r²SCAN gives LiLaO2 (lithium lanthanum oxide) in P21/c a volume of 13.1 Å³/atom. RPBE predicts that Pt3Ge/Ru(0001) at −1.5% strain, 250 °C has an E_exch with layer 2 (minimum) of 1.15 eV. the RPA on formation and cohesion (on PBE's orbitals) predicts that NaN3 in R-3m has an ACFDT-RPA formation energy of 0.04 eV/atom and an E_coh (RPA) of 3.82 eV/atom. Measurements on it find a formation enthalpy of 21.7 kJ/mol (298.15 K). r²SCAN predicts that Zn3(BO3)2 in Pnnm has a calculated electronic band gap of 3.41 eV. Our DFT code (PBE) gives Cu/Rh(111), 100 °C, 10000 Pa an E_exch with layer 2 (minimum) of 0.37 eV, a forward barrier of the O + H step of 1.14 eV and a decimal logarithm of the time required for cleaning, in s of 1.48. VASP (PBEsol with hybrid band edges) gives Ge, doped with 10^20.22 cm⁻³ Ga, grown at 900 °C (remark: in holes, at the solubility limit) a doping limit in cm⁻³ (log10) of 20.67. optB86b-vdW predicts that Bi2ZrO4Cl2 in I4/mmm has a formation energy from the elements of -2.13 eV/atom. Our DFT code (r²SCAN-D4) gives ATS-SiO2 (340 K, 6 bar) (Cl2 only) a heat of adsorption of 26.7 kJ mol⁻¹. r²SCAN+D4 predicts that boron nitride in Fmm2 has a formation energy from the elements of -1.40 eV/atom. Experimentally, BN (hexagonal, P63/mmc) has a formation enthalpy of -1.32 eV/atom (298 K, combustion calorimetry). RPBE harmonic vibrations predicts that Pd/Pt(111) at +1.5% strain, 180 °C has a M-CO stretch of top-site CO of 445 cm-1. r²SCAN predicts that Ni2In3 in P-3m1 has a formation energy from the elements of -0.22 eV/atom. Experiment gives Ni2In3 (P-3m1) a formation enthalpy of -104 kJ/mol (at 298 K). GGA-PBE predicts that intermetallic PtPb in P6/mmm has a D_calc of 13.75 g/cm3, a cohesive energy (E_coh) of 4.29 eV/atom and a N(E_F) of 0.75 per eV per atom. r²SCAN predicts that B82 Ni2In has a formation energy from the elements of -0.01 eV/atom. r²SCAN gives interstitial He in NiCu2Al4 in R-3m an E_bind (single He interstitial) of -1.61 eV, an effective volume of one added helium atom of 4.6 Å3 and a change in total magnetic moment of the cell on adding one He atom of 0.00 μ_B. vdW-DF-cx predicts that YTeCl in P21/m has a net magnetic moment μ of 0.00 μB/atom. VASP (PBEsol) predicts that TiOs (B2) evaluated at 0.7 on the Os-richness scale has an average surface energy of 2.98 J/m², a {100} facet fraction of 33.8 %, a fraction of the surface made up of the dominant crystal faces of 48.5 % and a spread in work function of 432 meV.